DFT (PBEsol) predicts that hexagonal Ba3InN3 (space group #176) has a computed energy band gap of 0.26 eV. DFT (PBEsol) gives hexagonal NaAlSi (space group #187) a V/N of 23.5 A^3/atom. Experimentally, NaAlSi (P4/nmm) has a volume of 21.03 Å³/atom (diffraction). PET-OMat-S (machine-learned potential) gives tetragonal Pb3HgSe4 (space group #123) a shear modulus (VRH average) of 21.01 GPa, a Young's modulus E in the Hill approximation of 54.75 GPa, an elastic constant C11 of 72.32 GPa, an elastic constant C12 of 42.86 GPa, an elastic constant C13 of 23.25 GPa and an elastic constant C33 of 93.62 GPa. BEEF-vdW gives orthorhombic CoCuCrS4 (space group #16) an enthalpy of formation of -0.47 eV per atom. DD-RSH-CAM gives monoclinic CaSnAs2O8 (space group #12) a computed energy band gap of 6.60 eV. rVV10 gives trigonal AlSiTe3 (space group #162) a minimum optical phonon frequency ω_min at the Γ point (imaginary modes negative) of 58.92 1/cm. GW (G₀W₀@r2SCAN) predicts that tetragonal SiO2 (space group #87) has a computed direct band gap of 9.690 eV. As measured, SiO2 (P42/mnm) has an optical gap of 8.75 eV (single crystal, 290 K, optical absorption threshold). AM05 predicts that CaCd3O4 (space group Pmmm) has a computed direct band gap of 0.278 eV. SevenNet-l3i5 (machine-learned potential) predicts that monoclinic Sn3Si5GeC3 (space group #8) has an incompressibility of 93 GPa. DFT (LDA) gives trigonal Ti2Sn3S7Se3 (space group #156) (remark: doubtful: the gap is so narrow that the bands may be crossed or inverted) a computed energy band gap of 0.06 eV. DFT (PBEsol) predicts that Ta2Ni2Sn (space group Cmmm) has an enthalpy of formation of -0.19 eV per atom. hybrid DFT (HSE06) predicts that Zr2CuSn (space group P4/mmm) has an elastic constant C13 of 97.98 GPa, an elastic constant C33 of 154.2 GPa, an elastic constant C44 of 83.57 GPa, a Voigt-Reuss-Hill Poisson ratio ν_VRH of 0.339, an isotropic aggregate V_P of 4.612 km/s and a speed of sound (shear waves, polycrystal) of 2.274 km/s. BEEF-vdW gives trigonal NbPt3S8 (space group #164) (remark: doubtful: it relaxed to a cell whose proportions differ from the given one's by over 8%) an incompressibility of 28 GPa. DFT (LDA) predicts that In2Al2AsBi3 (space group P3m1) has an enthalpy of formation of -0.03 eV per atom. DFT (LDA) gives monoclinic Cs2SnCl4Br2 (space group #12) a V/N of 29.4 A^3/atom. hybrid DFT (HSE06) gives rhombohedral PbHg2ZnS4 (space group #160) a computed direct band gap of 1.339 eV.